DFT results

- Ca5MnSe6 (space group C2/m), As substituting for Se (site 2 of 2), 1 in 18: r²SCAN+rVV10 theoretical width of the largest electronic gap close to EF 1.241 eV, theoretical HOMO-LUMO gap 0.298 eV
- trigonal Ti3TaSn2 (space group P-3m1, no. 164), (10-10) surface, 16.1-Å-thick slab: r²SCAN+SOC theoretical band gap 0.0 eV
- orthorhombic Cu2SiS3 (space group Cmc2_1, no. 36), (110) surface, 16.3-Å-thick slab: HISS theoretical minimum direct band gap 3.406 eV [measured: bulk Cu2SiS3 (Cc): band gap 2.56 eV (powder)]
- beta-ZnP2 (space group P2_1/c, no. 14), B(P) center (site 4 of 4), site fraction 1/16: DFT-LDA (remark: doubtful: the moment doesn't fit the electron count, so bands are partly filled on this k-mesh) M_tot per cell 0.585 Bohr magnetons, max. atomic spin moment ms 0.163 Bohr magnetons
- tetragonal SiO2 (space group I-42d, no. 122), Mg(Si) center, site fraction 1/16: DFT-LDA theoretical width of the largest electronic gap close to EF 5.117 eV, theoretical HOMO-LUMO gap 0.235 eV [measured: undoped SiO2 (phase not stated): band gap 9.0 eV (indirect)]
- orthorhombic AgAlO2, Pb(Ag) center, site fraction 1/8: DFT-LDA (remark: doubtful: it includes the strain energy of another functional's geometry) energy of substitution -0.5 eV
- orthorhombic Al4SiN2S (space group Fmm2, no. 42): DFT (PBEsol) N(E) within ~0.4 eV of EF 0.232 states/eV per atom
- orthorhombic MnFe3Co2 (space group Cmmm, no. 65), (010) surface, 6.0-Å-thick slab: HSE06 hybrid DFT (remark: doubtful: it includes the strain energy of another functional's geometry) surface energy σ 2.8 J m-2
- rhombohedral Mg2Cd3S3Te2 (space group R3m, no. 160), (11-20) surface, 4.3-Å-thick slab: HSE06 hybrid DFT theoretical band gap 3.3 eV
- orthorhombic Pt5AgZn6 (space group Cmmm, no. 65), V(Pt)[0] center (site 2 of 3), 36 atoms/cell: BEEF-vdW N(E) within ~0.4 eV of EF 0.243 states/eV per atom
- orthorhombic TiNbO4 (space group Pmma, no. 51), (100) surface, 5.8-Å-thick slab: r²SCAN+D3(BJ) (remark: doubtful: it includes the strain energy of another functional's geometry) surface energy σ 0.3 J m-2
- RuRh2 (space group P-3m1), neutral H interstitial, 27-atom cell, Ru-rich: r2SCAN meta-GGA defect formation enthalpy ΔHf 0.2 eV
- Rb4In2S5 (space group P-1), N substituting for S (site 3 of 5), 10% N: DFT (PBEsol) (remark: doubtful) theoretical width of the largest electronic gap close to EF 1.380 eV
- CrPtPdNi (space group F222): PBEsol+DMFT largest paramagnetic-state d-shell local moment at long times 3.177 Bohr magnetons, max. d-shell μ_inst 3.520 Bohr magnetons
- monoclinic In3Ga2P3Sb2 (space group Cm, no. 8), (010) surface, 4.2-Å-thick slab: r2SCAN meta-GGA surface energy σ 0.5 J m-2
- L21 MnCu2Al, (110) surface, 8.3-Å-thick slab: TM work function 4.6 eV
- tetragonal Mg5Zn (space group P4/mmm, no. 123), H(i)[0] center, 54 atoms/cell: r2SCAN meta-GGA N(E) within ~0.4 eV of EF 0.364 states/eV per atom
- alpha-SrCN2 (space group Pnma), Ba substituting for Sr, 1 in 8: r²SCAN+rVV10+SOC (remark: doubtful: it includes the strain energy of another functional's geometry) energy of substitution 0.3 eV
- MoReS4 (space group Pc), sheet, 1 layer: rev-vdW-DF2 E_f -0.7 eV per atom
- Ca4O3F2 (space group C2/m), N substituting for O (6-fold site), 1 in 9: r2SCAN meta-GGA (remark: doubtful: two programs disagree under PBEsol) max. atomic spin moment ms 0.807 Bohr magnetons
- L12 VCo3, Nb(Co) center, dopant: Nb, 16.7%: WC N(E) within ~0.4 eV of EF 1.031 states/eV per atom
- monoclinic LiSb3O8 (space group P2_1/c, no. 14), Cl(O) center (site 3 of 4), dopant: Cl, 3.12%: HSE06 hybrid DFT theoretical width of the largest electronic gap close to EF 2.429 eV, theoretical HOMO-LUMO gap 0.000 eV
- tetragonal KCuC2 (space group P4/mmm, no. 123): PET-OMAD-S (machine-learned potential) volume 22 Å3/atom [measured: KCuC2 (P42/mmc): volume 22.92 Å³/atom (diffraction)]
- monoclinic Al3PAs2 (space group C2, no. 5), (100) surface, 17.8-Å-thick slab: HISS (remark: doubtful: it includes the strain energy of another functional's geometry) surface energy σ 1.0 J m-2
- Ag8Al (space group I4/mmm): DFT (PBEsol) volume 16 Å3/atom
- cubic YPtPdIn (space group F-43m, no. 216), Cu(Pt) center, site fraction 1/8: r2SCAN meta-GGA N(E) within ~0.4 eV of EF 0.458 states/eV per atom
- orthorhombic B4PAs2Sb (space group Pmm2, no. 25): DD-RSH-CAM theoretical width of the largest electronic gap close to EF 1.180 eV, theoretical HOMO-LUMO gap 1.180 eV
- Cu2ZnSiSe2Te2 (space group C2): DFT (PBEsol) shear modulus (VRH average) 28.07 GPa, Young's modulus (Voigt–Reuss–Hill average) 73.68 GPa, νH 0.312
- rhombohedral CaScS2 (space group R-3m, no. 166), V(Ca)[0] center, 28 atoms per supercell, pure elements as reference: r2SCAN meta-GGA defect formation enthalpy ΔHf 1.6 eV
- Y2ScCu3 (space group P4/mmm), (110) surface, 9.5 Å film: DFT (PBEsol) work function 3.3 eV
- tetragonal CrPdAu2 (space group P4/mmm, no. 123), Au(Cr)[0] center, 32 atoms per supercell, pure elements as reference: DFT (PBEsol) defect formation enthalpy ΔHf -0.3 eV
- tetragonal Pt4Ni3Sn (space group I4/mmm, no. 139), (100) surface, 9.7-Å-thick slab: r2SCAN meta-GGA (remark: doubtful) surface energy σ 1.9 J m-2